Calculated properties

Ag3 Cu1 S2 (I4_1/amd) by r²SCAN => formation energy per atom -0.12 eV per atom
Ga2 S4 Sr1 (Fddd) by rVV10 => formation energy per atom -1.23 eV per atom
P2 S6 Zn2 (C2/m) by HSE06+D3 => formation energy per atom -0.53 eV per atom
tetragonal TiRh by revTPSS => formation energy per atom -0.73 eV per atom; vs expt.: TiRh (phase not stated): formation enthalpy -143 kJ/mol (calorimetry at 1400 K, high-temperature mixing calorimetry)
thenardite (Na2SO4) (Fddd) by RPBE => formation energy per atom -1.67 eV per atom; vs expt.: formation enthalpy -1387 kJ/mol, or -2.054 eV/atom (thenardite)
L21 Ni2HfAl by PBEsol => formation energy per atom -0.64 eV per atom; vs expt.: formation enthalpy -232.8 kJ/mol (high-temperature direct synthesis calorimetry)
β-NbPt3 by rev-vdW-DF2 => formation energy per atom -0.69 eV per atom
Ba2 Gd1 In1 Te5 (Cmc2_1) by HSEsol => formation energy per atom -1.52 eV per atom
rock-salt LiI by HSE06+D3 => formation energy per atom -1.38 eV per atom; vs expt.: formation enthalpy -271.26 kJ/mol (298 K)
Al1 Au2 Hf1 (Fm-3m) by BLYP => formation energy per atom -0.50 eV per atom
cubic Laves phase LaAl2 by PBE+D3 => formation energy per atom -0.50 eV per atom; vs expt.: formation enthalpy -36 kcal/mol, or -0.52 eV/atom (298 K)
S1 Si1 Zr1 (P4/nmm) by PBEsol => formation energy per atom -1.34 eV per atom
antifluorite Na2O by PBE => formation energy per atom -1.20 eV per atom; vs expt.: formation enthalpy -414.22 kJ/mol (298.15 K)
D022 NbAl3 (I4/mmm) by LAK => formation energy per atom -0.51 eV per atom
B4 W1 (P6_3/mmc) by r²SCAN+D4 => formation energy per atom -0.26 eV per atom
Bi2 Pb1 S4 (Pnma) by PBE0 (remark: it relaxed far from the starting structure) => formation energy per atom -0.42 eV per atom
spinel HgCr2S4 by PBE0 => formation energy per atom -0.87 eV per atom
C1 Cu1 N1 S1 (Pbca) by HSE06+D3 => formation energy per atom 0.19 eV per atom
Cl4 Ta1 (C2/m) by optB88-vdW => formation energy per atom -1.57 eV per atom; vs expt.: formation enthalpy -705 kJ/mol (monoclinic, 298 K)
Ba(N3)2 (P21/m) by BLYP => formation energy per atom -0.08 eV per atom; vs expt.: formation enthalpy -22 kJ/mol
Os2 Si3 (Pbcn) by vdW-DF2 => formation energy per atom -0.15 eV per atom; vs expt.: formation enthalpy -49.5 kcal/mol, or -0.429 eV/atom (298 K)
tetragonal CsAuBr3 perovskite (I4/mmm) by revPBE+D3 => formation energy per atom -0.86 eV per atom
Cd1 Eu1 Ge1 Se4 (Ama2) by rev-vdW-DF2 => formation energy per atom -0.87 eV per atom
O3 Sb2 (Fd-3m) by PBEsol => formation energy per atom -1.32 eV per atom; vs expt.: formation enthalpy -344.3 kcal/mol for Sb4O6 (senarmontite, 298 K)
CrB-type NiB by MS2 => formation energy per atom -0.17 eV per atom; vs expt.: formation enthalpy -46.4 kJ/mol (orthorhombic, 298 K)
B1 Sb1 (F-43m) by r²SCAN => formation energy per atom 0.31 eV per atom
lacunar spinel GaV4Se8 (F-43m) by BLYP => formation energy per atom -0.71 eV per atom
K1 Sb1 Se2 (P-1) by AM05 => formation energy per atom -0.68 eV per atom
tetragonal Mn2Sb by RPBE => formation energy per atom -0.01 eV per atom; vs expt.: formation enthalpy -27.6 kJ/mol, or -0.09535 eV/atom (powder, 298 K, high-temperature direct synthesis calorimetry)
B1 Re3 (Cmcm) by r²SCAN => formation energy per atom -0.23 eV per atom
alpha-Dy2S3 by optB86b-vdW => formation energy per atom -2.22 eV per atom
L12-ordered Fe3Pt by vdW-DF3-opt2 => formation energy per atom -0.05 eV per atom